DFT results

| crystal | space group | system | method | remark | result | experimental value |
|---|---|---|---|---|---|---|
| MoAg | R-3m | - | EAM (force field) | without LO-TO splitting | highest phonon wavenumber at q = 0 (without LO–TO splitting) 191 cm^-1 | - |
| HfTi3N4 | C2/m | -3% biaxial strain in the (100) plane | PET-OMAD-S (machine-learned potential) | - | volume per atom 9.5 Å3/atom | - |
| TiAl3C3 | P63/mmc | - | PET-OMAD-S (machine-learned potential) | without LO-TO splitting | highest phonon wavenumber at q = 0 (without LO–TO splitting) 841 cm^-1 | - |
| Pb3C2Ge | P3m1 | - | PBE+SOC | - | density of states within about 0.2 eV of the Fermi energy 0.223 states/eV per atom | - |
| Mg4TeSe3 | R3m | - | DFT (PBE) | - | θD from the mean sound velocity 231.7 K | - |
| Ga3Al2Sb3Bi2 | R3m | -1% biaxial strain in the (0001) plane | DFT (PBEsol) | - | strain component in the direction normal to (0001) 0.526 % | - |
| HfTiO4 | Pnc2 | +1.2% biaxial strain in the (001) plane | RPBE | - | strain energy per atom 3.246 meV atom⁻¹; ⟨σ∥⟩ (tension positive) 3.862 GPa | - |
| Sr2HfZrO6 | P4/mmm | - | DFT-LDA | - | formation energy per atom -3.78 eV/atom | - |
| Ti3Co3Ge2Si | P-6 | - | LAK | - | density of states within about 0.2 eV of the Fermi energy 0.668 states/eV per atom | - |
| Sc2TeSe | P3m1 | - | PBE+D3(BJ) | doubtful: the average over energy may be far from the value at the Fermi level itself, and can even change the other way | density of states within about 0.4 eV of the Fermi energy 0.593 states/eV per atom | - |
| Ga3PAsSb | Imm2 | - | DFT (PBEsol) | - | lattice constant a 4.060 angstrom; length of lattice vector b 4.061 angstrom; lattice constant c 17.17 angstrom; density 5.124 g/cc; average nearest-neighbor distance ⟨dNN⟩ 2.455 angstrom; distance from antimony to the closest atom in its first coordination shell 2.588 angstrom | - |
| BaSrHf2O6 | P4/mmm | +0.8% biaxial strain in the (110) plane | DFT (PBE) | - | direction-averaged hole mass mh (harmonic mean) 1.173 m₀ | - |
| Mg4GeBr4 | P-43m | - | DFT-LDA | - | direction-averaged hole mass mh (harmonic mean) 0.276 m₀ | - |
| Ta3Ge | Pm-3n | on the lattice of Ta3Sn | DFT (PBEsol) | - | average nearest-neighbor distance ⟨dNN⟩ 2.708 angstrom; ⟨d⟩ from the Ge site to its 12 NNs 2.941 angstrom | - |
| Fe3Co4Ni5 | P2/m | +4.5% shear strain between [001] and [010] | DFT (PBEsol) | - | average nearest-neighbor distance ⟨dNN⟩ 2.398 angstrom; distance from cobalt to the closest atom in its first coordination shell 2.397 angstrom; maximum first-shell bond length around cobalt 2.514 angstrom | - |
| A-type Y2O3 | P-3m1 | - | DFT (PBEsol) | without LO-TO splitting | highest phonon wavenumber at q = 0 (without LO–TO splitting) 504 cm^-1 | Y2O3 (Ia-3): highest zone-centre phonon 592 cm⁻¹ (powder, Raman) |
| Mo3SnS8 | P-6m2 | - | PBE+D3(BJ) | - | compression modulus 56 GPa | - |
| hexagonal LiO | P6_3/mmc | +1.5% biaxial strain in the (0001) plane, other dimensions held | DFT (r2SCAN) | doubtful | direction-averaged hole mass mh (harmonic mean) 2.906 m₀ | - |
| CoI2 | - | 2D form | PW91 | - | net magnetic moment μ 0.33 μB per atom | - |
| Pb2FeNbO6 | Pmm2 | spins alternating (010) planes | DFT (r2SCAN) | - | maximum local spin moment 3.977 μ_B | PbFe0.5Nb0.5O3 (alloy, rhombohedral perovskite, R3): ordered moment 2.55 μB (polycrystal, for Fe, 4.2 K, neutron diffraction) |
| Sn3ZnO4 | Pmm2 | - | PBE+D3(BJ) | - | volume per atom 17.4 Å3/atom | - |
| BiSb3SeTe5 | R3m | - | PET-MAD-S 1.6+D3(BJ) (machine-learned potential) | - | volume per atom 32.3 Å3/atom | - |
| CdSiO3 | R-3c | - | DFT (PBE) | - | static dielectric constant κ 24.1 | - |
| Ga5AlN6 | P3m1 | -1.2% biaxial strain in the (10-10) plane | HSE06@PBE | - | calculated bandgap energy 3.31 eV | - |
| BaGaGeH | P3m1 | +1.5% biaxial strain in the (11-20) plane | PBE+D3 | - | calculated bandgap energy 0.00 eV | - |
| K3P | P6_3/mmc | - | PBEsol0 | - | calculated bandgap energy 1.52 eV | - |
| TiSiC2 | P3m1 | - | DFT (PBE) | - | lowest zone-center optical phonon frequency (negative if imaginary) 49.77 cm^-1; average ε∞ 12.77; zero-frequency electronic refractive index (directional average) 3.574 | - |
| CdO | Fm-3m | - | PBE+D3(BJ) | - | volume per atom 13.1 Å3/atom | volume 12.94 Å³/atom (diffraction) |
| InGaAlAs3 | P3m1 | - | PET-MAD-S 1.6 (machine-learned potential) | without LO-TO splitting | highest phonon wavenumber at q = 0 (without LO–TO splitting) 364 cm^-1 | - |
| Cu4SnAs10 | R3m | - | LAK | - | direction-averaged hole mass mh (harmonic mean) 0.284 m₀ | - |
| Ga3AlP4 | R3m | +2.4% biaxial strain in the (0001) plane, other dimensions held | DFT (PBE) | - | electron effective mass m* 0.14 m₀ | - |
| LaVBiO6 | P-31c | - | DFT (r2SCAN) | - | maximum local spin moment 0.290 μ_B | - |